Calculated properties

Within r2SCAN+rVV10, Ni5TlP in P4/mmm is found to have a volume per atom of 12 A^3/atom.
Within HSE06+D3(BJ), selenium disulfide in P$\bar{3}$m1, no. 164 (remark: doubtful: it includes the strain energy of another functional's geometry) is found to have an E$_f$ of 0.3 eV per atom.
Al$_5$Ir$_2$Nb in I4/mmm, no. 139 was studied in r2SCAN meta-GGA, where its ρ equals 8.533 g/cm³, its average nearest-neighbor distance equals 2.594 Å, its unit-cell parameter a equals 4.034 Å, its c lattice constant equals 14.64 Å and its mean Ir-site bond distance (CN = 12) equals 2.667 Å.
Within r2SCAN+D3(BJ), VI3 in C2/m is found to have an E$_f$ of -1.0 eV per atom. Experimentally, VI3 (phase not stated) has a formation enthalpy of -64.7 kcal/mol (298 K).
Within DFT-LDA, A15 iron is found to have a mean density of states in a window of roughly ±0.2 eV centred on E$_F$ of 1.421 states/eV per atom, a spin polarization ratio near the Fermi energy of 38.08 % and a highest spin magnetic moment among all atomic sites of 2.143 μ_B. Experiment gives Fe (γ, Fm-3m) an ordered moment of 0.7 μB (for Fe, neutron diffraction).
potassium hexabromotellurate in I4/m, no. 87 was studied in HSE06 hybrid DFT, where its E$_f$ equals -1.1 eV per atom.
PtNiTa in C2/m, no. 12 was studied in r2SCAN meta-GGA, where its unit-cell parameter a equals 4.695 Å, its length of lattice vector b equals 8.242 Å, its c lattice constant equals 9.155 Å, its ρ equals 16.30 g/cm³, its average nearest-neighbor distance equals 2.584 Å and its conventional-cell β equals 90.26 deg.
Within PET-OMat-S+D3(BJ) (machine-learned potential), Al$_2$In$_3$P$_3$As$_2$ in R3m, no. 160 (-2.4% equibiaxial strain in (0001)) is found to have a volume per atom of 24 A^3/atom.
Within HSE06+BSE, GaAlCs$_2$S$_4$ in C2, no. 5 is found to have a ground-state direct-exciton binding energy of 0.912 eV and a refractive index at 589 nm including excitonic effects of 2.055.
Hg$_2$Be$_2$Se$_3$Te in Cm, no. 8 was studied in HSE06 hybrid DFT, where its computed band gap E$_g$ equals 0.2 eV.
Within HISS, Pd2BiTe in P-6m2 (+2.4% uniaxial strain along [1-100]) is found to have a mean density of states in a window of roughly ±0.2 eV centred on E$_F$ of 0.359 states/eV per atom, an average Fermi velocity of 6.888 10⁵ m/s, a strain energy of 1.691 meV per atom and a uniaxial stress σ (positive in tension) of 1.244 GPa.
CoRh$_2$MgC in P4/mmm, no. 123 was studied in SevenNet-l3i5 (machine-learned potential), where its elastic constant C$_{44}$ equals 46.97 GPa, its ν$_{VRH}$ equals 0.374, its longitudinal sound velocity v$_l$ (polycrystalline) equals 6.026 km/s, its transverse sound velocity v$_t$ of the polycrystalline aggregate equals 2.703 km/s and its θ$_D$ from elastic constants equals 389.4 K.
ZrHf$_3$O$_8$ in P$\bar{4}$m2, no. 115 was studied in DFT (PBEsol), where its E$_f$ equals -3.6 eV per atom.
Y$_2$SrCl$_8$ in P4/mmm, no. 123 was studied in DFT (PBEsol), where its volume per atom equals 26 A^3/atom.
Within WC, PbAg$_4$ in R$\bar{3}$m, no. 166 is found to have a mean density of states in a window of roughly ±0.2 eV centred on E$_F$ of 0.281 states/eV per atom.
Within HSE06 hybrid DFT, In$_2$Rh$_4$HfSi in P4/mmm, no. 123 (+1% equibiaxial strain in (001)) is found to have a mean density of states in a window of roughly ±0.2 eV centred on E$_F$ of 0.387 states/eV per atom, a strain energy of 2.613 meV per atom and an avg. in-plane stress (+ = tension) of 2.613 GPa.
Within DFT (PBEsol), BiSbTe$_2$Se$_2$ in Cm, no. 8 (pressurized to 1.5 GPa) (remark: doubtful: the cells may differ in a second way, such as a distortion that only some of them made, so their differences needn't come from the stated change) is found to have a volume per atom of 28 A^3/atom.
Within PET-OMat-S (machine-learned potential), NbMg$_2$N$_3$ in C2/c, no. 15 is found to have an incompressibility of 141 GPa.
Zn4SbP3Br4 in Cm was studied in HSE06+D3(BJ), where its computed band gap E$_g$ equals 1.2 eV.
Within DFT (PBEsol), rocksalt gallium(III) arsenide in Fm$\bar{3}$m, no. 225 is found to have a volume per atom of 19 A^3/atom. When GaAs (F-43m) is measured, the volume is 22.59 Å³/atom (diffraction).
Within PBE+U, ZnNi$_2$K$_3$F$_9$ in P6$_3$/mmc, no. 194 is found to have a volume per atom of 14 A^3/atom.
Pd3Al in Pm-3m (on the lattice of Pd3Sn) was studied in r2SCAN meta-GGA, where its mean density of states in a window of roughly ±0.2 eV centred on E$_F$ equals 0.817 states/eV per atom, its average Fermi velocity equals 3.409 10⁵ m/s, its shear modulus (VRH average) equals 36.10 GPa, its E$_{VRH}$ equals 97.07 GPa, its elastic constant C$_{11}$ equals 129.9 GPa and its elastic constant C$_{12}$ equals 91.19 GPa.
Bi$_4$AuPd$_5$ in Immm, no. 71 was studied in DFT (PBEsol), where its computed band gap E$_g$ equals 0.0 eV.
Sc2Ti2Ir3 in R-3m (+3% uniaxial strain along [1-100]) was studied in r2SCAN meta-GGA, where its computed band gap E$_g$ equals 0.0 eV.